Calculated properties

Compound	Symmetry	System	experimental value	Theory	Volume [Å³/atom]
Ti-Ta compound TiTa4	R-3m	-	-	r2SCAN meta-GGA	18
Ca3W2O9	R-3m	-	-	GGA-PBEsol	12
inverse spinel MgIn2O4	Imma	-	-	r2SCAN meta-GGA	13
Mg-In-Bi compound Mg2InBi	P4/mmm	-	-	SevenNet-0 (machine-learned potential)	26
sodium lithium zirconium fluoride (NaLiZrF6)	P312	-	-	PET-MAD-S 1.6 (machine-learned potential)	12
beryllium zinc telluride (BeZn3Te4)	P-4m2	+2.4% biaxial strain in the (100) plane	-	GGA-PBEsol	27
nickel germanide (NiGe)	Pmmn	-	NiGe (Pnma): volume 13.40 Å³/atom (diffraction)	PET-OMAD-S (machine-learned potential)	13
Y-Ti-Ir compound YTiIr2	P4/mmm	-	-	HSE12s	17